DFT results

Formula, Space group, Case, Method, Remark, Result, lab value
PbSi3Ge4, P3m1, -4.5% biaxial strain in the (0001) plane, DFT-PBEsol, -, relative change in the (0001) interplanar spacing 3.460 %, -
α-HO2Sc, -, -, rSCAN, -, m_h* (harmonic average over directions) 2.371 m0, -
HAlO2, -, "sheet, +1.2% uniaxial strain in its plane, at right angles to a shortest lattice vector", DFT-PBE, -, conduction band minimum below the vacuum level 1.5 eV, -
alpha-cristobalite-type CO2, "P4_12_12, #92", P = 9 GPa, HSE06@PBE, -, theoretical minimum vertical band gap 9.263 eV, -
AlZn2Zr, "P4/mmm, #123", -, MACE-MPA-0 (machine-learned potential), -, E_f -0.4 eV atom⁻¹, -
wurtzite CdS, P63mc, "-2.4% uniaxial strain along [11-20], other dimensions held", PBE0, -, theoretical minimum vertical band gap 2.723 eV, unstrained CdS (P63mc): band gap = 2.58 eV (at 1.3 K)
CdI2-type HfSe2, -, -, GW (G0W0@PBE), -, theoretical minimum vertical band gap 2.162 eV, "smallest direct gap = 2.02 eV (1T, reflectivity)"
ordered Si1.5Ge0.5C, "Imm2, #44", ε_biax = -3% in the (001) plane, PET-OMat-S (machine-learned potential), -, energy difference ΔE with respect to the unstrained lattice 20.14 meV/atom; avg. in-plane stress (+ = tension) -8.227 GPa, -
ReS4W, -, "freestanding sheet, uniaxial ΔL/L_0 = +1% along the in-plane direction orthogonal to a shortest lattice vector", DFT (r2SCAN), -, density of states within about 0.2 eV of the Fermi energy 0.419 states/eV per atom, -
GeO4Ti, "R-3m, #166", -, DFT (r2SCAN), -, E_f -2.5 eV atom⁻¹, -
fergusonite YNbO4, C2/c, -, MACE-MPA-0+D3(BJ) (machine-learned potential), -, volume 13 A^3/atom, volume = 12.36 Å³/atom (diffraction)
Ba3O7Ru2, "I4/mmm, #139", -, MACE-MPA-0 (machine-learned potential), -, compression modulus 112 GPa, -
O2Zr, "Pca2_1, #29", ε_biax = -1% in the (001) plane, CHGNet 0.3.0 (machine-learned potential), -, energy difference ΔE with respect to the unstrained lattice 2.196 meV/atom; avg. in-plane stress (+ = tension) -3.114 GPa, -
D023 Al3Zr, -, -, TPSS, -, density of states within about 0.2 eV of the Fermi energy 0.271 states/eV per atom, -
Sr4Ti3O10, I4/mmm, -, DFT-PBEsol, -, volume 12 A^3/atom, -
Cu3Ni3Sn2, "Pmm2, #25", ε_biax = +1.2% in the (001) plane, PET-OMat-S (machine-learned potential), -, volume 14 A^3/atom, -
PdPtRu2Si4, "Pm, #6", -, DFT-PBE, -, volume 14 A^3/atom, -
BaCaO12Sb4, "P-31m, #162", -, MACE-MPA-0 (machine-learned potential), -, E_f -2.1 eV atom⁻¹, -
CaReSbBi, I4/mmm, -, DFT-PBEsol, -, density of states within about 0.2 eV of the Fermi energy 0.706 states/eV per atom, -
RuIrCuPt, P4mm, -, DFT-PBE, -, density of states within about 0.2 eV of the Fermi energy 0.703 states/eV per atom; ⟨v_F⟩ 4.631 10⁵ m/s, -
Ca2Cd3Si, R-3m, -, PET-OMAD-S (machine-learned potential), -, isotropic shear modulus μ (Hill approximation) 27.36 GPa; Young's modulus (Voigt–Reuss–Hill average) 69.72 GPa; C11 92.78 GPa; C12 34.47 GPa; C13 32.50 GPa; C33 79.53 GPa, -
CuAu-ordered InGaSb2, P-4m2, +5.4% shear strain between [100] and [001], DFT (r2SCAN), -, energy difference ΔE with respect to the unstrained lattice 9.482 meV/atom; stress in shear 1.810 GPa, -
SiV, "Cmmm, #65", using the TiSi cell parameters, MACE-MPA-0 (machine-learned potential), without LO-TO splitting, ω_max(Γ) 268 1/cm, -
Sb3N5, Cmcm, -, SevenNet-l3i5 (machine-learned potential), -, volume 14 A^3/atom, -